A15 V3Pt by PBE => volume 13.9 Å³/atom; vs observed: volume = 13.95 Å³/atom (diffraction)
Mg2 O6 Si1 Sn1 (R3) by LDA => computed smallest direct gap 3.396 eV
wurtzite InN by GFN1-xTB (tight binding) (remark: without LO-TO splitting) => top optical phonon 432 cm-1; vs observed: InN (F-43m): highest zone-centre phonon = 457 cm⁻¹ (film, Raman scattering)
Ge1 Sn1 (Pmma), +1.5% shear strain between [100] and [010] by PBE+D3(BJ) (remark: without LO-TO splitting) => top optical phonon 225 cm-1
trigonal K3NaCr2O8, at 6 GPa by PBE => computed band gap 2.88 eV
O4 Si1 Sn1 (Pc), -1% biaxial strain in the (001) plane by TPSS => computed smallest direct gap 2.861 eV
Cd3 Mg1 S4 (R3m) by PBEsol => lattice constant a 4.095 Å, lattice constant c 40.03 Å, density 4.197 g/cm³, mean distance to the nearest neighbour 2.494 Å, shortest distance from Mg to its first shell of neighbours 2.442 Å, longest distance from Mg to its first shell of neighbours 2.471 Å
Fe3CoMnNi (P4mm) by PBEsol (remark: doubtful) => density of states within about 0.2 eV of the Fermi level 1.140 states/eV per atom, spin polarisation near the Fermi level -4.71 %, largest spin moment on one atom 2.332 μB
Se2 Si1 (P-3m1) by PET-OMat-S (machine-learned potential) (remark: doubtful: it includes the strain energy of another functional's geometry) => energy relative to the Ibam structure 118.0 meV/atom
Al2 B3 Ga1 P6 (P3m1) by PBEsol (remark: without LO-TO splitting) => top optical phonon 729 cm-1
Bi3SbTe6 (R3m) by r2SCAN+D3(BJ) => lattice constant a 4.366 Å, lattice constant c 62.47 Å, density 7.313 g/cm³, mean distance to the nearest neighbour 3.079 Å
Co6 Mo1 Ti1 (P-6m2), -2.4% biaxial strain in the (0001) plane by EAM (force field) => energy relative to the unstrained cell 14.68 meV/atom, mean in-plane stress, positive in tension -8.411 GPa
Be3 O3 Se1 Zn1 (Pm), -1.5% uniaxial strain along [100] by SevenNet-0+D3(BJ) (machine-learned potential) => volume 11.0 Å³/atom
Cu2AlGaO4 (P-3m1) by PBEsol => computed smallest direct gap 2.167 eV
Ti2SiPb (P-6m2), -1.5% biaxial strain in the (0001) plane by PBE => volume 19.7 Å³/atom
Ga2 Se1 Te1 (P3m1), -0.8% biaxial strain in the (0001) plane by r2SCAN+D3(BJ) => computed smallest direct gap 0.932 eV; vs observed: GaTe0.5Se0.5 (alloy, monoclinic, C2/m): band gap = 1.8 eV (nanostructure, photoluminescence)
Cd1 N1 Sb1 Si1 (P3m1), +0.75% uniaxial strain along [1-100] by PBE => lattice constant a 3.932 Å, lattice constant c 6.559 Å, density 5.250 g/cm³, mean distance to the nearest neighbour 2.094 Å, shortest distance from Si to its first shell of neighbours 1.711 Å, longest distance from Si to its first shell of neighbours 1.711 Å
I1 Rb1, free-standing 2D crystal by PBEsol => lowest optical phonon at the zone centre (negative if imaginary) 19.60 cm⁻¹
CsRbClI (P4mm) by PBE0@PBE => computed band gap 5.92 eV
Ni5 Pt1 (P2/m) by MACE-MPA-0 (machine-learned potential) => volume 11.9 Å³/atom
C5 Ge1 Si4 (P3m1) by optB88-vdW => computed band gap 1.81 eV
P1 Pb2 Sc1 Te6 (Fm-3m) by PBE => density of states within about 0.2 eV of the Fermi level 0.430 states/eV per atom
Se1 Te1 Zr1, free-standing 2D crystal, on the lattice of TiSeTe by PBE => density of states within about 0.2 eV of the Fermi level 0.383 states/eV per atom
N2 Si1 Zn1 (P3m1) by PBE => hole mass (harmonic mean over directions) 0.654 m_e